Computed values

## Sb3GaSe4Te2, ultrathin sheet, in-plane strain: -0.5%, biaxial
PBE results
remark: doubtful: the k-points may have missed a band edge, or a crossing of bands
valence band maximum below the vacuum level: 5.08 eV

## TiZnGa2 [No. 123]
r2SCAN results
theoretical energy band gap: 0.00 eV

## GeSi4 [No. 8], under biaxial strain of -0.5% in the (100) plane
Tersoff (force field) results
V/N: 20.4 Å^3/atom

## GeBr4 [P21/c], +1.5% biaxial strain in the (001) plane
LDA results
V/N: 31.2 Å^3/atom
experimental value: unstrained GeBr4 (P21/c): volume 34.68 Å³/atom (93 K, diffraction)

## TaNbC [No. 156], under biaxial strain of +1.5% in the (11-20) plane
PBEsol results
Fermi-level density of states: 0.259 states/eV per atom
strain energy: 9.258 meV per atom
avg. in-plane stress (+ = tension): 7.296 GPa

## AuCu5I6 [No. 156], (11-20) biaxial strain, ε∥ = +2%, ε⊥ = 0
PBEsol results
remark: doubtful
strain energy: 6.899 meV per atom

## Li3FeN2 [Ibam], at 12 GPa
PBEsol results
net magnetization: 0.06 μB/atom

## HfSSe, sheet
LDA results
remark: doubtful
valence band maximum below the vacuum level: 5.77 eV

## PtS2 [No. 164], -1.6% uniaxial deformation along [1-100]
PET-MAD-S 1.6+D3(BJ) (machine-learned potential) results
remark: doubtful: it relaxed to a cell whose proportions differ from the given one's by over 8%
wavenumber of the lowest-lying optical phonon at the Brillouin zone centre (negative if imaginary): 302.5 cm⁻¹

## WAg [No. 65]
SCAN results
formation energy per atom: 0.72 eV per atom

## SnPbSSe [R3m]
PET-OMAD-S (machine-learned potential) results
second-order elastic constant C44: 44.65 GPa
Poisson's ratio (Hill): 0.297
aggregate compressional wave velocity VP: 3.498 km/s
transverse wave speed cT in a polycrystalline solid: 1.880 km/s
elastic Debye temperature θD: 211.0 K

## cubic CsSnBr3 [Pm-3m], +1.6% biaxial strain in the (001) plane
PBEsol results
density: 4.106 g/cm³
⟨dNN⟩: 3.149 angstrom
shortest Cs–neighbor distance in the first coordination shell: 4.113 angstrom
longest Cs bond length in the first coordination shell: 4.154 angstrom
strain along the (001) plane normal: -0.429 %

## LaLuSc2O6 [No. 164]
LDA results
V/N: 13.5 Å^3/atom

## Ni2Ag3Cu2Ga [No. 47], under 9 GPa
PBE results
theoretical energy band gap: 0.00 eV

## PbAl2TiO6 [P4/mmm], at 2.5 GPa
SevenNet-l3i5 (machine-learned potential) results
V/N: 10.0 Å^3/atom

## ZrWN2 [No. 166], under 10 GPa
CHGNet 0.3.0 (machine-learned potential) results
V/N: 10.9 Å^3/atom